DFT results

| crystal | space group | system | theory | remark | maximum local spin moment [Bohr magnetons] | experiment |
|---|---|---|---|---|---|---|
| rhombohedral BiFeO3 | R3c | - | hybrid DFT (HSE06) | not the ground state | 4.044 | ordered moment 3.7 μB (perovskite, for Fe, neutron diffraction) |
| KCrH3 | Pm-3m | - | DFT (LDA) | - | 3.971 | - |
| Nb3VO8 | Cmmm | -1% strain applied along the [010] axis | DFT-PBEsol | not the ground state; doubtful: the result may have an error that comes from the set-up or the analysis | 1.439 | - |
| CoZnO2 | R-3m | initial space group R-3m | PBE+U | not the ground state | 2.643 | - |
| CrAl2N3 | Pmmn | - | revPBE | not the ground state | 2.335 | - |
| Cr2Co21B6 | Fm-3m | - | DFT-PBE | - | 1.680 | - |
| FeOF | Pmn21 | -3.6% (001) biaxial strain | DFT (LDA) | - | 3.758 | unstrained FeOF (tetragonal, P42/mnm): ordered moment 4.8 μB (for Fe, neutron diffraction) |
| La2Fe3AlSi | P21/c | - | DFT-PBE | - | 1.960 | - |
| rutile FeF2 | - | - | LDA+U | - | 3.592 | ordered moment 4.05 μB (rutile, powder, for Fe, neutron diffraction) |
| BaY2Ni2O7 | I4/mmm | - | PBE+U | - | 1.430 | - |
| Tl3MnReO8 | Cm | - | PBE+U | - | 1.060 | - |
| SrMn4Cu4As4 | I4/m | - | DFT-PBE | - | 3.330 | - |